Calculated properties

1. 1T-NbSe2: GFN1-xTB (tight binding) average volume per atom 17.3 Å³ per atom [measured: NbSe2 (P-6m2): volume 22.24 Å³/atom (diffraction)]
2. HfZrCl4 (Pm, no. 6): RPA@r2SCAN ZrCl2–HfCl2 mixing energy (R3m endmembers as reference) 2.250 meV/atom
3. Ru2CoPtNi2Al6 (I4mm, no. 107): optB88-vdW (remark: doubtful: it includes the strain energy of another functional's geometry) formation enthalpy -0.73 eV per atom
4. Cu2Ga3 (P-3m1, no. 164), +0.75% uniaxial strain parallel to [0001]: LDA (VWN) D(E) averaged from about 0.2 eV below to about 0.2 eV above E_F 0.378 states/eV per atom
5. Ir2SnPb3 (Pn-3m), +1.5% shear strain between [001] and [110]: HSE computed VBM–CBM gap 0.00 eV
6. CaGa3Al4 (P4/mmm, no. 123): PET-OMat-S (machine-learned potential) elastic stiffness constant C44 27.85 GPa, ν_VRH 0.364, aggregate compressional wave velocity V_P 4.731 km/s, S-wave velocity of the polycrystalline material 2.190 km/s, Debye temperature Θ_D from the average sound velocity 269.7 K
7. Zr4Si3Ge (Pm, no. 6): r²SCAN D(E) averaged from about 0.4 eV below to about 0.4 eV above E_F 0.290 states/eV per atom, ω_max(Γ) of the simulation cell 389.8 cm⁻¹, ZrSi–ZrGe mixing energy (Pnma endmembers as reference) 4.062 meV/atom
8. MnGeAl (P4/nmm, no. 129), lattice fixed to that of MnCoAl: HSE12 computed VBM–CBM gap 0.00 eV
9. Rb2NaGaI4 (P2/m, no. 10): LDA average volume per atom 37.7 Å³ per atom
10. Tl4Cu3AgS4 (I-42m, no. 121): WC (remark: doubtful: it includes the strain energy of another functional's geometry) TlCuS–TlAgS mixing energy (P4/nmm endmembers as reference) 16.38 meV/atom
11. Ba2InSn3 (Cm, no. 8): HSE (remark: doubtful: it relaxed to a cell whose proportions differ from the given one's by over 8%) D(E) averaged from about 0.2 eV below to about 0.2 eV above E_F 0.402 states/eV per atom
12. Fe3PdP (Pm-3m, no. 221): HSE computed VBM–CBM gap 0.00 eV